Calculated properties

Q: What does DFT (r2SCAN) give for GdCuS2 (space group P2_1/c)?
A: The calculated least direct gap is 1.50 eV.

Q: What does hybrid DFT (HSE06) give for Pb7As6O21Cl2 (space group P6_3/m)?
A: The calculated least direct gap is 4.01 eV.

Q: What does hybrid DFT (HSE06) give for ZnGa2SnAs4 (space group I-42m)?
A: The calculated least direct gap is 0.96 eV.

Task: estimate the hybrid DFT (HSE06) result for Sr3In2As4 (space group Pnnm).
Answer: calculated least direct gap 0.80 eV

Q: What does hybrid DFT (HSE06) give for copper thiophosphate (space group I-42m)?
A: The calculated least direct gap is 2.28 eV.

Task: estimate the hybrid DFT (HSE06) result for Li3LuO3 (space group R-3c).
Answer: calculated least direct gap 4.40 eV

Task: estimate the hybrid DFT (HSE06) result for RaTe2 (space group C2/c).
Answer: calculated least direct gap 1.06 eV

Q: What does DFT (PBE) give for Cs2PtCl6 (space group Fm-3m)?
A: The calculated least direct gap is 2.02 eV.
As measured, it has an optical gap of 2.16 eV (powder).

Task: estimate the r2SCAN+rVV10 result for Zn(OH)2·3H2O (space group C2).
Answer: calculated least direct gap 4.24 eV

Task: estimate the r2SCAN+rVV10 result for Li2HgSc2Te5 (space group R3m).
Answer: calculated least direct gap 0.50 eV

Q: What does hybrid DFT (HSE06) give for CsCr2F6 (space group Imma)?
A: The calculated least direct gap is 1.85 eV and the density is 3.95 g/cm³.

Q: What does r2SCANh give for KUVO6 (space group Cmme)?
A: The calculated least direct gap is 3.80 eV and the density is 3.98 g/cm³.

Q: What does r2SCAN+U give for ScCrF6 (space group R32)?
A: The calculated least direct gap is 3.96 eV.

Task: estimate the r2SCAN+rVV10 result for diamminenickel(II) iodide (space group C2).
Answer: calculated least direct gap 1.51 eV

Q: What does hybrid DFT (HSE06) give for YHO (space group Pnma)?
A: The calculated least direct gap is 4.72 eV.

Task: estimate the r2SCAN+rVV10 result for BePdF6 (space group P-1).
Answer: calculated least direct gap 1.83 eV

Task: estimate the DFT (PBE) result for K2Mn3S4 (space group C222).
Answer: calculated least direct gap 1.34 eV

Q: What does DFT (r2SCAN) give for NaNpF6 (space group Fm-3m)?
A: The calculated least direct gap is 1.30 eV.

Task: estimate the r2SCANh result for half-Heusler lithium zinc arsenide (space group F-43m).
Answer: calculated least direct gap 1.72 eV and density 4.75 g/cm³
Experimentally, it has a band gap of 1.51 eV (300 K, optical absorption edge) and a density of 4.58 g/cm³ (zincblende).

Task: estimate the hybrid DFT (HSE06) result for Li3GaAs2 (space group I-42d).
Answer: calculated least direct gap 1.79 eV

Q: What does hybrid DFT (HSE06) give for ZnIr2Te2Se2 (space group I4_1md)?
A: The calculated least direct gap is 1.50 eV.

Q: What does DFT (r2SCAN) give for sodium cuprate(III) (space group R-3m)?
A: The calculated least direct gap is 1.14 eV.

Task: estimate the hybrid DFT (HSE06) result for Li3PS4 (space group P-43m).
Answer: calculated least direct gap 4.26 eV

Task: estimate the hybrid DFT (HSE06) result for Cs2NaGaBr6 (space group Fm-3m).
Answer: calculated least direct gap 2.68 eV

Task: estimate the hybrid DFT (HSE06) result for Tl4SnTe3 (space group I4/mcm).
Answer: calculated least direct gap 0.22 eV

Q: What does hybrid DFT (HSE06) give for Bi4Th3O11I2 (space group Cm)?
A: The calculated least direct gap is 2.63 eV.

Task: estimate the DFT (r2SCAN) result for niobium tetraiodide (space group Cc).
Answer: calculated least direct gap 0.52 eV

Q: What does hybrid DFT (HSE06) give for SbNS2F6 (space group C2/m)?
A: The calculated least direct gap is 3.49 eV.

Task: estimate the hybrid DFT (HSE06) result for K2MgSc2S5 (space group R3m).
Answer: calculated least direct gap 2.92 eV

Q: What does hybrid DFT (HSE06) give for Na2LiBe3As3 (space group C2)?
A: The calculated least direct gap is 1.61 eV.

Q: What does DFT (PBE) give for Ta2RuPdSn2 (space group I-42d)?
A: The calculated least direct gap is 0.94 eV.

Task: estimate the hybrid DFT (HSE06) result for NaSrZrSbO6 (space group F-43m).
Answer: calculated least direct gap 5.52 eV